DFT results

ScNbO4 (P21212); GGA-PBEsol; average ε∞: 5.969; directionally averaged long-wavelength refractive index: 2.443
MoNi3 (#221); GGA-PBEsol; heat of formation: 0.08 eV/atom
Ba2PtCuBi2 (#187); BLYP; density of states N(E) averaged over approximately EF ± 0.4 eV: 0.492 states/eV per atom
BaAg2SbAs (#107), (1,1) superlattice; MACE-MPA-0 (machine-learned potential); highest Gamma-point phonon wavenumber of the calculated cell: 155.1 cm⁻¹
BaGa3Al (I4mm); vdW-DF; density of states N(E) averaged over approximately EF ± 0.4 eV: 0.291 states/eV per atom
Ti6NbMoCu4 (#47), (1,1) superlattice; GGA-PBEsol; bulk elastic modulus: 144 GPa
HfNbCS (#187); vdW-DF-cx; density of states N(E) averaged over approximately EF ± 0.4 eV: 0.341 states/eV per atom
Ba2CPNI2 (#8); GGA-PBEsol; heat of formation: -1.16 eV/atom
KGdS2 (#166); GGA-PBEsol; cell volume per atom: 25.6 Å3/atom; vs observed: volume = 26.29 Å³/atom (293 K, diffraction)
Pb2Sb2O4ICl (#38); GGA-PBEsol; CBM effective mass: 0.32 m_0
B1 ScN; GGA-PBEsol; polycrystalline Poisson's ratio ν (Hill average): 0.191; polycrystalline P-wave velocity: 9.979 km s⁻¹; vt (polycrystal): 6.165 km s⁻¹; Debye temperature from elastic constants: 905.2 K; vs observed: Debye temperature = 721 K
wolframite-type MnMoO4; HSE; net magnetic moment μ: 0.83 Bohr magnetons per atom
GdZr2Pd2 (#139); PBEsol+SOC; density of states N(E) averaged over approximately EF ± 0.4 eV: 1.452 states/eV per atom; maximum site-projected spin moment: 6.805 μB; largest single-atom μ_orb (magnitude): 0.094 μB
HfTiPd6 (#123), (1,1) superlattice; PET-OMat-S (machine-learned potential); bulk elastic modulus: 177 GPa
SiS2, nanosheet; r²SCAN+D3(BJ); ionisation energy: 6.75 eV
LuLa3O (#221); SevenNet-l3i5 (machine-learned potential); cell volume per atom: 27.4 Å3/atom
CuCo2Sn (#123); GGA-PBEsol; bulk elastic modulus: 181 GPa
BaSrCu6Si2 (#115), (1,1) superlattice; SevenNet-0 (machine-learned potential); arithmetic mean of the Voigt and Reuss shear moduli: 24.40 GPa; aggregate Young's modulus Y (VRH): 64.59 GPa; highest Gamma-point phonon wavenumber of the calculated cell: 311.9 cm⁻¹; polycrystalline Poisson's ratio ν (Hill average): 0.324; polycrystalline P-wave velocity: 3.974 km s⁻¹; vt (polycrystal): 2.030 km s⁻¹
Co4ZrTiSi4 (Pmmn), 2 + 2 superlattice; r²SCAN; heat of formation: -0.67 eV/atom
HfFeIr2Co2Ga2 (#115); HSEsol; calculated bandgap: 0.00 eV
LiPdCu6 (#129), (2,2) superlattice; r²SCAN; cell volume per atom: 12.0 Å3/atom
BaSr2TeSe2 (Cc); HSE; cell volume per atom: 35.0 Å3/atom
FeCoRuGe (#216), (1,1) superlattice; DFT-LDA; net magnetic moment μ: 1.17 Bohr magnetons per atom; vs observed: FeCoRuGe (F-43m): saturation moment per atom = 1.25 μB (5 K, isothermal magnetisation)
Ba2HFI2 (#115), (1,1) superlattice; GGA-PBEsol (remark: doubtful); hole effective mass (harmonic mean over directions): 1.994 m_0
MoWPt4Pd4 (#10), (1,1) superlattice; MACE-MPA-0 (machine-learned potential); arithmetic mean of the Voigt and Reuss shear moduli: 98.78 GPa; aggregate Young's modulus Y (VRH): 262.1 GPa; polycrystalline Poisson's ratio ν (Hill average): 0.327; polycrystalline P-wave velocity: 4.884 km s⁻¹; vt (polycrystal): 2.478 km s⁻¹; Debye temperature from elastic constants: 332.8 K
Nb2Mo5W5 (P2/m), 1 + 1 superlattice; PBEsol+DMFT; calculated bandgap: 0.00 eV
Li4CaPbP2H2 (#38), (1,1) superlattice; GGA-PBEsol; cell volume per atom: 15.2 Å3/atom
CdSSe2 (#12); rVV10; density of states N(E) averaged over approximately EF ± 0.4 eV: 0.132 states/eV per atom
KNaNb2O6 (Pmma), 2 + 2 superlattice; HSE; cell volume per atom: 12.4 Å3/atom
HfTaCr4 (#216); HSE; cell volume per atom: 13.9 Å3/atom
ZnSnO3, nanosheet, two monolayers stacked with a 180° twist, oxygen above deeper-lying oxygen; HSE06+D3(BJ); calculated bandgap: 0.28 eV
Zn3Ir3Co2 (#47), (1,1) superlattice; vdW-DF-cx; net magnetic moment μ: 0.41 Bohr magnetons per atom